Computed values

| Formula | Space group | Theory | Remark | Computed energy gap [eV] | lab value |
|---|---|---|---|---|---|
| NaPdIO6 | P-31c | HSE06 hybrid DFT | - | 3.45 | - |
| YAgMo2O8 | I-4m2 | HSE06 hybrid DFT | - | 3.27 | - |
| Mg2Al | Cmcm | r2SCAN meta-GGA | - | 0.00 | - |
| BaCaBiI | R-3m, no. 166 | HSE06 hybrid DFT | - | 2.31 | - |
| La4GeTe3 | I4/mmm, no. 139 | HSE06 hybrid DFT | - | 0.00 | - |
| ordered CaCu2In0.5Ga1.5 | P-4m2, no. 115 | r2SCAN meta-GGA | - | 0.00 | - |
| C14H20Cl4N2O4U | P-1, no. 2 | HSE06 hybrid DFT | - | 4.02 | - |
| SrNb2V2O11 | Cm | GW (G0W0@r²SCAN) | - | 4.01 | band gap 2.01 eV (powder, UV-vis diffuse reflectance) |
| Ca2Fe2Si5O14(OH) | P-1 | HSE06 hybrid DFT | - | 1.56 | - |
| ZrRuRhSn | F-43m | r2SCAN meta-GGA | - | 0.00 | - |
| C12H11NO3 | P-1 | r²SCAN+rVV10 | - | 2.90 | - |
| Ga2MoO4(SeO3)2 | Pnma, no. 62 | HSE06 hybrid DFT | - | 4.95 | - |
| LiBaLaS3 | Pnma, no. 62 | HSE06 hybrid DFT | - | 2.73 | - |
| stannite-type copper zinc silicon selenide | - | HSE06 hybrid DFT | - | 1.57 | Cu2ZnSiSe4 (wurtz-stannite, Pmn21): band gap 2.2 eV (indirect, E parallel to c, extrapolated to 0 K) |
| PbCoOsO6 | P312, no. 149 | HSE06 hybrid DFT | - | 0.68 | - |
| RaZn2As2 | I4/mmm | HSE06 hybrid DFT | - | 0.46 | - |
| InGa8 | I4/mmm, no. 139 | r2SCAN meta-GGA | - | 0.00 | - |
| gallium(III) selenide | P21/c, no. 14 | r²SCAN+rVV10 | - | 2.02 | Ga2Se3 (β, Cc): band gap 1.98 eV (300 K, electrical) |
| polar Dion–Jacobson phase CsNdNb2O7 | - | HSE06 hybrid DFT | 4f levels left out | 4.07 | CsNdNb2O7 (phase not stated): band gap 3.64 eV (powder) |
| Mg2ZrPt | F-43m, no. 216 | r2SCAN meta-GGA | - | 0.14 | - |
| Ba3Sr4O7 | Immm, no. 71 | GW (G0W0@r²SCAN) | - | 4.51 | - |
| La5Si2Bi | I4/mcm | r2SCAN meta-GGA | - | 0.00 | - |
| Sc4Ni2Ir | R-3m, no. 166 | r2SCAN meta-GGA | - | 0.00 | - |
| Sr6As2PSe | P21/c, no. 14 | HSE06 hybrid DFT | - | 0.00 | - |
| Sr2CaSbO6 | C2/m, no. 12 | r2SCAN meta-GGA | - | 0.00 | - |
| Ba3In2O4S2 | I4/mmm, no. 139 | HSE06 hybrid DFT | - | 1.29 | - |
| Ba6N3IBr2 | P-3m1 | HSE06 hybrid DFT | - | 1.91 | - |
| CrSnTaO6 | P-31c, no. 163 | HSE06 hybrid DFT | - | 4.07 | - |
| Ca2RhP | Amm2, no. 38 | HSE06 hybrid DFT | - | 0.00 | - |
| C14H14Cl2N4Zn | P21, no. 4 | HSE06 hybrid DFT | - | 5.28 | - |
| Y2BiFeO7 | Imma, no. 74 | HSE06 hybrid DFT | - | 1.93 | - |
| C10H6N2O4 | P-1, no. 2 | HSE06 hybrid DFT | - | 2.84 | - |